ordered Si<sub>0.5</sub>Ge<sub>0.5</sub> (#51), -2.4% uniaxial strain along [001]; PET-MAD-S 1.6 (machine-learned potential); cell volume per atom 21.2 Å3/atom
ordered Sn<sub>0.75</sub>Si<sub>0.25</sub>S<sub>2</sub> (#71); GGA-PBE; ρ 3.881 g/cm3; mean NN distance 2.418 angstrom; lattice constant a 7.336 angstrom; lattice constant b 8.642 angstrom; c 8.646 angstrom
SnSe<sub>2</sub> (tin diselenide) (#72); r²SCAN+D3(BJ); cell volume per atom 32.8 Å3/atom; vs experimental value: SnSe2 (P-3m1): volume 25.73 Å³/atom (diffraction)
β-indium monoselenide, at 1 GPa; HSE; computed band gap 1.09 eV; vs experimental value: InSe (P63/mmc): band gap 1.34 eV (as the energy of the lowest free exciton, at 17 K, by optical absorption, on a single crystal)